Calculated properties

We ran LDA on Fe₃Co₄Pd₅ (Pmmm) (in the unit cell of Fe₃Co₄Ni₅) and found that its density of states within about 0.4 eV of the Fermi level is 0.919 states/eV per atom, its spin polarisation near the Fermi level is -32.94 % and its largest spin moment on one atom is 2.756 μB.
When Pb₂SnTiO₆ (P4mm) is calculated with B3LYP, the computed smallest direct gap is 3.623 eV.
We ran PBE on fcc nickel and found that its elastic Debye temperature is 492.7 K. As measured, it has a Debye temperature of 477 K (compiled low-temperature limit).
We ran PBEsol on ScGeSbTe₄ (I-4m2) and found that its volume is 29.4 Å³ per atom.
We ran GLLB-SC on Ga₆N₅As (R32) (at a pressure of 4.5 GPa) and found that its computed band gap is 1.00 eV.
When W₅Ge₃ (P6₃/mcm) (+0.75% biaxial strain parallel to (0001)) is calculated with PET-MAD-S 1.6 (machine-learned potential), the energy relative to the unstrained cell is 2.440 meV/atom and the mean in-plane stress, positive in tension is 3.414 GPa.
We ran PET-OMat-S+D3(BJ) (machine-learned potential) on ZnSiN₂ (zinc silicon nitride) (R3m) (-2.4% biaxial strain parallel to (0001)) and found that its energy relative to the unstrained cell is 15.47 meV/atom and its mean in-plane stress, positive in tension is -10.09 GPa.
When Cu3In2AlO6 (C2/m) is calculated with mBJ, the computed smallest direct gap is 0.906 eV.
When cubic perovskite barium titanium oxide (-1.5% biaxial strain parallel to (110)) is calculated with rigid-ion Morse (force field), the volume is 12.6 Å³ per atom. In the lab, unstrained BaTiO3 (Pm-3m) shows a volume of 12.89 Å³/atom (diffraction).
When TaVS₈ (P422) is calculated with PET-OMat-S (machine-learned potential), the elastic constant C44 is 40.62 GPa.
We ran r2SCAN+rVV10 on ordered W₀.₂₅Mo₀.₇₅Te₂ (Pmm2) (-1% biaxial strain parallel to (010)) and found that its computed smallest direct gap is 0.948 eV.
When ordered KCl₀.₅Br₀.₅ (R-3m) (-3% biaxial strain parallel to (0001)) is calculated with BLYP (remark: without LO-TO splitting), the highest zone-center phonon is 144 cm⁻¹.